Calculated properties

SnMg4SiO8 (#156), uniaxial [0001] strain of +1% by HSE06@PBE → calculated smallest direct gap 4.676 eV
MgCd5S5Se (#156), at 0.5 GPa by SevenNet-0+D3(BJ) (machine-learned potential) → volume 25.1 Å³/atom
Nb2Na2O3Se3 (#146), in the Na2Nb2O3S3 lattice by DFT-PBE → mean distance to the nearest neighbour 2.204 Å, mean distance from the Se site to its first shell of neighbours 2.407 Å
Ga2SeS (#164) by PBE+D3(BJ) → elastic constant C33 38.20 GPa, elastic constant C44 9.52 GPa, Poisson's ratio (Hill average) 0.244
AlY3O6 (#8), (001) plane strained biaxially by +1.2% by DFT-PBEsol → lattice constant a 13.36 Å, lattice constant b 3.498 Å, lattice constant c 6.063 Å, density 4.576 g/cm³, mean distance to the nearest neighbour 2.014 Å, shortest distance from Y to its first shell of neighbours 2.096 Å
AlGaIn4N6 (#8), uniaxial [001] strain of +1% by HSE06@PBE → calculated smallest direct gap 1.314 eV
NiFeTe2 (#164) by SevenNet-0 (machine-learned potential) → volume 18.2 Å³/atom
wurtzite BP (#186), at 7.5 GPa by HSE06@PBE → calculated band gap 1.39 eV; vs experiment: BP (adamantine, F-43m) at ambient pressure: band gap 2.0 eV (300 K)
cubic GaN, (001) plane strained biaxially by +1.2% by Stillinger-Weber (force field) → volume 11.6 Å³/atom; vs experiment: unstrained GaN (P63mc): volume 11.52 Å³/atom (diffraction)
In2SeS (#31) by PET-MAD-S 1.6 (machine-learned potential) (remark: doubtful: it relaxed to a cell whose proportions differ from the given one's by over 8%) → formation energy -0.68 eV/atom
Al2Ga3P2Sb3 (#44) by DFT-PBEsol → volume 25.0 Å³/atom
TaBaO3 (#221), (111) plane strained biaxially by +3%, remaining dimensions unchanged by PET-OMAD-S (machine-learned potential) → lowest optical phonon at the zone centre (negative if imaginary) 77.49 cm⁻¹
GaNaK2As2 (#72), (001) plane strained biaxially by -3% by DFT-PBEsol (remark: without LO-TO splitting) → highest zone-center phonon frequency 232 cm-1
Bi2ZrWO8 (C2), +2.4% biaxial strain in the (010) plane, other dimensions held by MACE-MPA-0 (machine-learned potential) → energy relative to the unstrained cell 13.29 meV/atom, mean in-plane stress, positive in tension 5.933 GPa
GaIn3S4, 2D sheet by DFT-PBEsol (remark: doubtful) → electron affinity 4.55 eV
Au2LiSb2 (#139), at 2 GPa by DFT-PBE (remark: doubtful) → volume 24.2 Å³/atom